Calculated properties

r2SCAN meta-GGA gives HgZn2SeTe2 (Imm2) a V/N of 28.7 Å^3/atom.
BEEF-vdW gives PF3 (Ama2) a V/N of 18.6 Å^3/atom.
MACE-MPA-0 (machine-learned potential) gives MoNiSi2 (Cm) a V/N of 12.8 Å^3/atom.
DFT (PBEsol) gives K2AsOF5 (I4mm) a V/N of 15.7 Å^3/atom.
HSE06 hybrid DFT gives SrGaAlSe4 (P4/nbm) a V/N of 27.2 Å^3/atom.
PET-MAD-S 1.6+D3(BJ) (machine-learned potential) gives ordered In0.2Ga0.8As (R3m) a V/N of 23.6 Å^3/atom.
SCAN predicts that Au3Zn (Pm-3m) has a V/N of 16.2 Å^3/atom. As measured, Au3Zn (Cmce) has a volume of 16.26 Å³/atom (diffraction).
HISS+SOC predicts that In2CF2 (P-3m1) has a V/N of 12.8 Å^3/atom.
DFT (PBEsol) gives GaAl2Sb3 (P3m1) (at 4 GPa) a V/N of 27.3 Å^3/atom.
HSE06 hybrid DFT predicts that GaAl2BAs4 (R3m) has a V/N of 20.6 Å^3/atom.
Stillinger-Weber (force field) predicts that CdHgZnSe3 (Cm) has a V/N of 26.0 Å^3/atom.
rVV10 predicts that Sn3SSe5 (P3m1) has a V/N of 26.4 Å^3/atom.
PET-OMAD-S (machine-learned potential) gives Al3BP4 (P-4m2) a V/N of 18.0 Å^3/atom.
DFT (PBEsol) gives Ag2HgSiSeTe3 (Cm) a V/N of 29.0 Å^3/atom.
r2SCAN meta-GGA gives Sc4PAsBi2 (P2/m) a V/N of 23.1 Å^3/atom.
DFT (PBEsol) predicts that CaPtBN (P4/nmm) has a V/N of 13.4 Å^3/atom.
WC predicts that Mg2CdHgTe4 (P3m1) (biaxially strained by +2% in the (0001) plane) has a V/N of 34.6 Å^3/atom.
HSEsol gives LaZnGa (P63/mmc) a V/N of 22.9 Å^3/atom.
DFT (PBEsol) gives NaTlInNbTe4 (I222) a V/N of 32.3 Å^3/atom.
PET-OMAD-S (machine-learned potential) predicts that AlInN2 (Pmc21) has a V/N of 12.8 Å^3/atom.
PET-OMAD-S (machine-learned potential) gives AuSb2 (Pnnm) a V/N of 25.8 Å^3/atom. Experiment gives AuSb2 (Fm-3m) a volume of 24.57 Å³/atom (diffraction).
HSE06 hybrid DFT gives SrBe2As2 (I4/mmm) a V/N of 18.4 Å^3/atom.
rVV10 gives BeZnAt4 (C2) a V/N of 38.6 Å^3/atom.
r2SCAN meta-GGA gives tetragonal Mn3Ge (remark: not the ground state; doubtful) a V/N of 12.4 Å^3/atom.